Calculated properties

YSc2In2N5 [Cm, no. 8], (001) biaxial strain, ε = +4.5% by DFT (PBEsol) => volume 13.1 Å³/atom
CdAg2VS4 [I-4, no. 82] by hybrid DFT (HSE06) => volume 23.2 Å³/atom
Hf3TiCN3 [Pm-3m, no. 221] by MACE-MPA-0 (machine-learned potential) => volume 11.3 Å³/atom
NiCu5 [P-6m2, no. 187] by PET-OMat-S (machine-learned potential) => volume 11.6 Å³/atom
K2MgZnSTe2 [Cm, no. 8] by DFT (r2SCAN) => volume 30.8 Å³/atom
Mg2Al2S3Te2 [P-3m1, no. 164] by r²SCAN+D3(BJ) => volume 23.8 Å³/atom
strontium superoxide (SrO4) [P2/m, no. 10] by DFT (r2SCAN) => volume 14.9 Å³/atom
Cs2H2SSe [Pm] by PET-MAD-S 1.6 (machine-learned potential) => volume 32.1 Å³/atom
Cu5Ge [Cmmm] by SevenNet-0 (machine-learned potential) => volume 12.5 Å³/atom
hexagonal InGaO3, at 3 GPa by optPBE-vdW => volume 11.9 Å³/atom; vs experiment: InGaO3 (P63/mmc) at ambient pressure: volume 11.42 Å³/atom (diffraction)
ScInS2 [R-3m] by PET-OMAD-S (machine-learned potential) => volume 21.6 Å³/atom
TaMoVCrC2 [P4mm] by vdW-DF3-opt1 => volume 11.3 Å³/atom
Co4PdPt3 [I4/mmm, no. 139] by EAM (force field) => volume 12.9 Å³/atom
GaAl4N2P3 [I-4m2] by SG4 => volume 15.5 Å³/atom
Mg2HfTiO6 [R3, no. 146], +1.5% axial strain in the [0001] direction by r²SCAN-L => volume 10.8 Å³/atom
Ga4AlP2BiSb2 [Cm] by hybrid DFT (HSE06) => volume 25.7 Å³/atom